| Crystal | Space group | Method | Remark | Result | experiment |
|---|---|---|---|---|---|
| L12 yttrium trialuminide | - | linear response in PBEsol | - | dimensionless e-ph coupling constant 0.25 | - |
| Nb3AsTe3 | No. 176 | a learned potential, quasi-harmonic to first order, on a structure that the potential relaxed and DFT didn't | - | orientationally averaged coefficient of linear thermal expansion α at room temperature from a machine-learned interatomic potential 8.5 ppm/K; average linear CTE (300–1000 K, MLIP) 8.8 ppm/K; Grüneisen γ (300 K, ML potential) 1.19; (∂P/∂T)_V at room temperature from a machine-learned interatomic potential 1.97 MPa/K; lattice thermal expansion coefficient (1/a)(da/dT) at room temperature with an ML potential 5.9 ppm/K; MLIP-predicted axial thermal expansion coefficient α_b at room temperature 5.9 ppm/K | - |
| MoCoN2 | No. 160 | r2SCAN | - | max. atomic moment 2.30 μB; magnetic polarization J 0.00 T | - |
| BiCl3 | P63/m | optB86b-vdW | - | mean atomic volume 25.1 Å³ per atom | BiCl3 (Pna21): volume = 27.58 Å³/atom (diffraction) |
| potassium calcium iodide (KCaI3) | No. 63 | r2SCAN+rVV10 | - | electron density-of-states effective mass 0.80 m₀; electron effective mass in the lightest direction 0.37 m₀; heaviest principal electron mass 1.82 m₀; vertical energy gap from the conduction band edge to the next band up 0.28 eV; m*_DOS,h 1.68 m₀; lowest hole effective mass in any crystal direction 1.50 m₀ | - |
| IrCo3N | No. 221 | r2SCAN | - | volumetric mass density 11.90 g cm⁻³; formation energy with respect to competing phases 156 meV atom⁻¹; atomisation energy per atom 5.07 eV per atom; D(E_F) 0.96 per eV per atom | - |
| Sn2Sb2Se5 | No. 12 | r2SCAN+rVV10 | - | net magnetization 0.00 μB/atom | - |
| barium zirconate (BaZrO3) | No. 74 | r2SCAN | without LO-TO splitting | ω_max(Γ) 799 1/cm | BaZrO3 (cubic perovskite, Pm-3m): highest zone-centre phonon = 516 cm⁻¹ (single crystal, infrared reflectivity with Kramers-Kronig analysis) |